First-principles data

formula & symmetry & system & lab value & functional & remark & result \\
\hline
orthorhombic MnPdF4 & Cmmm & start: HSE06 & - & spin-polarised G0W0@HSE06 & - & separation between the conduction band edge and the lowest unoccupied d level in G₀W₀ starting from HSE06 0.00 eV \\
tetragonal Th3MnSb4N2 & P4mm & - & - & DFT-r2SCAN & - & net spin moment 0.00 μB/atom \\
TiNiGa & P-62m & - & - & DFT-r2SCAN & the magnetic order is undecided & net spin moment 0.00 μB/atom \\
beta-BaZn2P2 & - & - & - & DFT-r2SCAN & - & elastic shear modulus 33.2 GPa; E 84 GPa \\
orthorhombic K2ZnSi & Cmcm & - & - & derived from HSE06 under pressure (with r2SCAN's cells and pressures) & - & magnitude of the derivative of the HSE06 energy gap with respect to ln V 0.71 eV \\
orthorhombic LaGdRhTe3 & Cmcm & - & - & DFT-r2SCAN & - & net spin moment 0.00 μB/atom \\
tetragonal AcFe2Si2 & I4/mmm & - & - & DFT-r2SCAN & - & D_calc 7.14 g/cm3; decomposition energy (negative if stable) 22 meV/atom; cohesive energy (E_coh) 4.82 eV per atom; electronic density of states at the Fermi level N(E_F) 0.59 per eV per atom \\
orthorhombic GdHfRu6B4 & Pmmm & - & - & DFT-r2SCAN & - & incompressibility 250 GPa \\
SrAlBO4 & I-4 & - & - & DFT-r2SCAN & - & net spin moment 0.00 μB/atom \\
tetragonal Rb3RuO4 & I-42m & - & - & DFT-r2SCAN & - & maximum on-site magnetic moment 0.48 μB; magnetisation μ_0M 0.00 T; min(E_non-FM) − E_FM -2 meV per magnetic atom \\
tetragonal Ni2PdF6 & P42/mnm & - & - & DFT-r2SCAN & - & maximum on-site magnetic moment 1.69 μB; magnetisation μ_0M 0.00 T; min(E_non-FM) − E_FM -46 meV per magnetic atom \\
trigonal barium hexafluorophosphate & P-3m1 & - & - & r2SCAN+rVV10 & - & net spin moment 0.00 μB/atom \\
Pb3Bi & Pm-3m & - & - & DFT-r2SCAN & - & formation energy 0.03 eV per atom \\
cubic magnesium fluoride & Fd-3m & - & - & DFT-r2SCAN & - & net spin moment 0.00 μB/atom \\
rhombohedral BeSiF6 & R-3 & - & - & DFT-r2SCAN & - & D_calc 3.43 g/cm3; decomposition energy (negative if stable) 101 meV/atom; cohesive energy (E_coh) 5.04 eV per atom \\
CrAt3 & R-3 & - & - & r2SCAN+rVV10 & - & volume per atom 37.1 Å³ per atom \\
monoclinic Li2LaVN3 & C2/m & - & - & r2SCAN+rVV10 & - & volume per atom 13.1 Å³ per atom \\
cubic Li2CuSn & F-43m & - & - & DFT-r2SCAN & - & net spin moment 0.00 μB/atom \\
HfRu2Be3 & P6/mmm & - & - & DFT-PBE & - & D_calc 8.81 g/cm3; cohesive energy (E_coh) 5.46 eV per atom; electronic density of states at the Fermi level N(E_F) 0.73 per eV per atom \\
orthorhombic ScMgGe & Pnma & - & - & DFT-r2SCAN & - & net spin moment 0.14 μB/atom \\
NdNiO2 & P4/mmm & - & - & r2SCAN+U & 4f moments left out & maximum on-site magnetic moment 1.12 μB; magnetisation μ_0M 0.00 T; magnitude of the spin polarization at the Fermi level 0.0 %; min(E_non-FM) − E_FM -48 meV per magnetic atom \\
rhombohedral KBOC & R3m & - & - & DFT-r2SCAN & - & net spin moment 0.00 μB/atom \\
trigonal Y3CI3 & P-31m & - & - & DFT-r2SCAN & - & D_calc 5.11 g/cm3; cohesive energy (E_coh) 4.55 eV per atom; electronic density of states at the Fermi level N(E_F) 0.31 per eV per atom \\
orthorhombic V2Tc2O9 & Immm & - & - & r2SCAN+U & - & net spin moment 0.00 μB/atom \\
CaMgS2 & P63mc & - & - & r2SCANh & - & calculated min. direct gap 4.02 eV; D_calc 2.27 g/cm3 \\
K2MnO3 & P-1 & - & - & r2SCAN+U & - & formation energy -1.82 eV per atom \\
orthorhombic Ba2PdF6 & Cmce & - & - & DFT-r2SCAN & - & formation energy -3.27 eV per atom \\
hexagonal lithium aluminate & P63mc & - & - & DFT-PBE & - & calculated band gap E_g 6.09 eV \\
rhombohedral Sr2MnWO6 & R-3 & - & Sr2MnWO6 (P21/c): volume = 12.92 Å³/atom (diffraction) & DFT-r2SCAN & - & volume per atom 12.9 Å³ per atom \\
hexagonal Co6BP2 & P-62m & - & - & DFT-r2SCAN & - & calculated band gap E_g 0.00 eV \\
orthorhombic lithium periodate & Pnc2 & - & - & DFT-r2SCAN & - & D_calc 4.97 g/cm3; decomposition energy (negative if stable) 136 meV/atom; cohesive energy (E_coh) 3.07 eV per atom \\
pyrite-type cobalt phosphosulfide & - & - & - & DFT-HSE06 & - & calculated min. direct gap 2.46 eV \\